Calculated properties

With HSE06, we obtain for the sodium magnesium fluoride NaMgF3 [Im-3] a calculated band gap Eg of 9.08 eV. Calculations on the copper niobium oxide CuNbO3 [C2/m] with HSE06 yield a calculated band gap Eg of 2.21 eV. As measured, CuNbO3 (C2/m) has a band gap of 2.0 eV (monoclinic). Calculations on the scandium tungsten oxide ScWO3 [R3c] with r²SCAN+U yield a calculated band gap Eg of 2.88 eV. Calculations on AlGe2O6Rb [P-31m] with r²SCAN+rVV10 yield a calculated band gap Eg of 4.80 eV. Calculations on the cesium manganese palladium bromide Cs2MnPdBr6 [Fm-3m] with r²SCAN+U+rVV10 yield a calculated band gap Eg of 0.24 eV. With HSE06, we obtain for GeNa4O4 [P-1] a calculated band gap Eg of 4.66 eV. Calculations on the lutetium magnesium sulfide Lu2Mg5S8 [Immm] with HSE06 yield a calculated band gap Eg of 3.20 eV. Calculations on m-Li2O3Zr with HSE06 yield a calculated band gap Eg of 5.60 eV. In the lab, it shows a smallest direct gap of 5.5 eV (powder, UV-vis diffuse reflectance). With r2SCAN, we obtain for FeVO3 [R3c] a calculated band gap Eg of 0.00 eV. With HSE06, we obtain for LiAlC [Pnma] a calculated band gap Eg of 1.66 eV. With r²SCAN+rVV10, we obtain for Br2CeCl2 [P2/c] a calculated band gap Eg of 1.18 eV. Calculations on the thallium gold chloride TlAuCl2 [C2/m] with HSE06 yield a calculated band gap Eg of 3.65 eV. With r2SCAN, we obtain for NaAu2Ga2 [I4/mmm] a calculated band gap Eg of 0.00 eV. Calculations on the lithium iron nitride Li2FeN2 [Ibam] with HSE06 yield a calculated band gap Eg of 1.01 eV. Calculations on the cesium gold oxide CsAuO [I4/mmm] with HSE06 yield a calculated band gap Eg of 2.47 eV. Calculations on the holmium silver selenide HoAgSe2 [I41md] with HSE06 (remark: 4f levels left out) yield a calculated band gap Eg of 1.42 eV. Calculations on low-cristobalite AlO4P [C2221] with HSE06 yield a calculated band gap Eg of 7.47 eV. Experiment gives AlO4P (phase not stated) an optical gap of 8.1 eV. Calculations on Tl3PS4 [Cmcm] with r2SCAN yield a calculated band gap Eg of 2.28 eV. As measured, Tl3PS4 (Pnma) has a band gap of 2.0 eV (from S K emission and absorption edges, error 0.2 eV, X-ray emission and absorption). With r2SCAN, we obtain for intermetallic NpNi4Zn [F-43m] a calculated band gap Eg of 0.00 eV. Calculations on HfSe2Si2Zr [P4/nmm] with r2SCAN yield a calculated band gap Eg of 0.00 eV. With r²SCAN+rVV10, we obtain for the potassium lanthanum technetium oxide KLaTc2O6 [Pmma] a calculated band gap Eg of 1.42 eV. Calculations on FHO2Si [P212121] with r²SCAN+rVV10 yield a calculated band gap Eg of 6.93 eV. With GW (G0W0@r²SCAN), we obtain for the cesium indium chloride Cs3InCl6 [P21/c] (start: r²SCAN) a calculated band gap Eg of 7.00 eV. With r2SCAN, we obtain for BBaBe2O7P [Pc] (no spin) a calculated band gap Eg of 6.66 eV. Calculations on the sodium lithium silicide NaLiSi2 [C2/c] with DD-r²SCANH yield a calculated band gap Eg of 1.17 eV. With HSE06, we obtain for the strontium iridium niobium oxide Sr2IrNbO6 [P21/c] a calculated band gap Eg of 2.77 eV. Calculations on the tungsten molybdenum telluride W2MoTe6 [Cmcm] with HSE06 yield a calculated band gap Eg of 1.23 eV. With HSE06, we obtain for the cesium aluminum fluoride Cs5Al2F11 [P4/mmm] a calculated band gap Eg of 8.04 eV. Calculations on intermetallic FeCo [P63/mmc] with PBE yield a calculated band gap Eg of 0.00 eV. Experiment gives FeCo (phase not stated) a band gap of 0 eV (metallic, no gap). With G0W0 with spin-orbit coupling, we obtain for the lithium gold fluoride LiAuF4 [C2/m] a calculated band gap Eg of 6.16 eV. Calculations on LaAl2 [I41/amd] with r2SCAN yield a calculated band gap Eg of 0.00 eV. In the lab, LaAl2 (Fd-3m) shows a band gap of 0 eV (a metal, no gap). With HSE06, we obtain for CaPb2F6 [I4/mmm] a calculated band gap Eg of 5.82 eV.